First-principles data

Within DFT (r2SCAN), NaLi₂BiBr₆ in R-3, #148 is found to have a static permittivity of 11.2. Within PBEsol+SOC, Mo₂AlNi in Cmmm, #65 is found to have a net moment of 0.04 μB/atom. Within SCAN+rVV10, ZnIn in P6₃/mmc, #194 is found to have a volume of 20.3 Å³/atom. Ag2SCl6 in C2/m was studied in HLE17, where its mean electron mass equals 1.16 m_e. Pt₂Pd₂In in Immm, #71 was studied in hybrid DFT (HSE06), where its energy of formation equals -0.37 eV/atom. MgAg₂SiSe₄ in I-42m, #121 was studied in hybrid DFT (HSE06), where its highest zone-centre vibration of the computed cell equals 421.4 cm⁻¹. Within hybrid DFT (HSE06), Sr₂Fe₂OS₂F₂ in I4/mmm, #139 is found to have a largest spin moment on one atom of 3.499 μB. When it is measured, the ordered moment is 3.3 μB (for Fe, 12 K, neutron powder diffraction). AlSiCN in P3m1, #156 ((0001)-plane biaxial strain: -1.2%) was studied in DFT (r2SCAN), where its strain normal to the (0001) plane equals 0.418 %. Within hybrid DFT (HSE06), Ti₂Ni in I4/mmm, #139 ((001)-plane biaxial strain: +2.4%) is found to have a lowest optical phonon at the zone centre (negative if imaginary) of 160.1 cm⁻¹. TiTa₃C₂ in P3m1, #156 was studied in PBEsol+SOC, where its density of states within about 0.2 eV of the Fermi level equals 0.583 states/eV per atom. Within SevenNet-0+D3(BJ) (machine-learned potential), Ga₄TeSe₂S in Cm, #8 is found to have a volume of 25.2 Å³/atom. Within DFT-PBEsol, Hg₂SiTe₄ in I-42m, #121 is found to have an energy of formation of -0.09 eV/atom.